Within DFT-PBEsol, a Ce dopant on a Sr site (CeSr) in O$_2$Sr [Cmcm] (1 out of 12) (remark: doubtful) is found to have a M$_{tot}$ per cell of 2 Bohr magnetons and a largest atomic spin magnetic moment of 0.566 Bohr magnetons.

Within DFT (LDA), the (100) surface of BaCs$_2$I$_4$ [C2/m] (film thickness 13.4 Å) (remark: doubtful: it includes the strain energy of another functional's geometry) is found to have an E$_{surf}$ of 0.11 J m⁻².

An Ag dopant on an Al site (Ag$_{Al}$) in A15 AlV$_3$ (1 out of 8) was studied in PBEsol+DMFT, where its largest local d moment surviving at long times in the paramagnet equals 0.443 Bohr magnetons and its largest instantaneous d-shell magnetic moment equals 1.958 Bohr magnetons.

Within DFT-HSE06, a neutral O vacancy (site 2 of 8) in Mg7ZnO8 [Cm] (32-atom cell) is found to have an average outward displacement of the defect's nearest neighbors of -0.066 Å and a maximum host-atom displacement Δr$_{max}$ of 0.264 Å.

Within PET-OMat-S (machine-learned potential), the (001) surface of F$_4$NaV [P2$_1$/c] (film thickness 3.7 Å) is found to have an E$_{surf}$ of 0.38 J m⁻².

Within rev-vdW-DF2, a neutral Br-on-La antisite in La2GeBr2 [P-3m1] (35-atom cell, from the pure elements) (remark: doubtful: it includes the strain energy of another functional's geometry) is found to have a formation enthalpy of 2.66 eV.

CrVO4-type O$_4$PV [Cmcm] was studied in DFT-HSE06 (remark: not the ground state), where its theoretical largest energy gap near the Fermi level equals 2.894 eV, its theoretical electronic gap between occupied and empty levels equals 2.894 eV and its largest atomic spin magnetic moment equals 1.886 Bohr magnetons. Measurements on it find an ordered moment of 0.8 μB (for V, at 2 K, by neutron diffraction, on a powder).

Within SG4, AlPt$_8$ [I4/mmm] is found to have a D(E) averaged from about 0.2 eV below to about 0.2 eV above E$_F$ of 0.915 states/eV per atom.

Within r2SCAN+rVV10, a neutral Pt-on-Nb antisite in HfNbPtS6 [P3m1] (36-atom cell) is found to have a D(E) averaged from about 0.4 eV below to about 0.4 eV above E$_F$ of 0.216 states/eV per atom.

Within DFT-r2SCAN, neutral interstitial O (O$_{i}$) in AlFNaO$_4$P [C2/c] (48-atom cell, chemical potentials of the pure elements) is found to have a formation enthalpy of 2.50 eV.

Within DFT-r2SCAN, a Nb dopant on a Ti site (NbTi) (next to 12 Ti) in Ti$_4$Zn [I4/mmm] (1 out of 20) is found to have a ΔE$_{sub}$ of 0.10 eV.

Within DFT-r2SCAN, the (001) surface of MgZn$_2$ [C2/c] (film thickness 12.1 Å) is found to have an E$_{surf}$ of 0.52 J m⁻².

InIr$_2$O$_7$Y [Imma] was studied in DFT-r2SCAN, where its theoretical bandgap equals 0.00 eV.

Within DFT-PBEsol, the (0001) surface of Co$_4$Rh [R$\bar{3}$m] (film thickness 10.1 Å) is found to have a D(E) averaged from about 0.2 eV below to about 0.2 eV above E$_F$ of 1.148 states/eV per atom, a spin polarization ratio near the Fermi energy of -26.87 % and a largest atomic spin magnetic moment of 1.803 Bohr magnetons.

Within DFT-r2SCAN, the (010) surface of GaPtSc [Pnma] (film thickness 4.3 Å) is found to have a work function of 4.22 eV.

Within DFT-PBEsol, a neutral Al vacancy defect (VAl) (site 2 of 2) in Al$_2$As$_7$GaIn$_4$ [R3m] (42-atom cell, chemical potentials of the pure elements) (remark: doubtful) is found to have a formation enthalpy of 3.03 eV.

Within DFT-r2SCAN, Ti substituting for Mo (site 3 of 3) in Ta6WMo5 [C2/m] (1 in 10) is found to have a D(E) averaged from about 0.4 eV below to about 0.4 eV above E$_F$ of 0.803 states/eV per atom.

Within DFT-r2SCAN, BiCs$_3$Te$_3$ [R3m] is found to have a hole effective mass (harmonic mean over directions) of 1.380 m_0.

Within DFT-PBEsol, the (100) surface of Sc4Ru3Fe [I4/mmm] (8.9 Å film) is found to have a theoretical bandgap of 0.00 eV.

Within DFT-r2SCAN, Al$_3$As$_4$B$_2$In$_3$Sb$_4$ [C2] is found to have a mixing energy relative to BAl$_3$Sb$_2$As$_2$ and BIn$_3$Sb$_2$As$_2$ in the Cmm2 structure of 15.40 meV atom⁻¹.

A neutral Nb vacancy defect (VNb) (site 2 of 6) in Nb$_{14}$RhW [Cmmm] (32-atom cell, chemical potentials of the pure elements) was studied in r2SCAN+SOC (remark: doubtful: it includes the strain energy of another functional's geometry), where its formation enthalpy equals 3.04 eV.

Neutral vanadium on the La site in La$_2$O$_6$VZn [R$\bar{3}$] (30-atom cell, chemical potentials of the pure elements) was studied in DFT-HSE06, where its formation enthalpy equals 3.93 eV.

Within HISS, AlGa$_5$Mn$_2$ [C222] (remark: doubtful) is found to have a mixing energy relative to MnAl$_3$ and MnGa$_3$ in the I4/mmm structure of -2.950 meV atom⁻¹.

Within DFT-PBEsol, a Ga dopant on a Sn site (GaSn) (4-fold site) in AgPt$_2$Sn$_4$ [R$\bar{3}$m] (1 out of 16) is found to have a D(E) averaged from about 0.4 eV below to about 0.4 eV above E$_F$ of 0.355 states/eV per atom.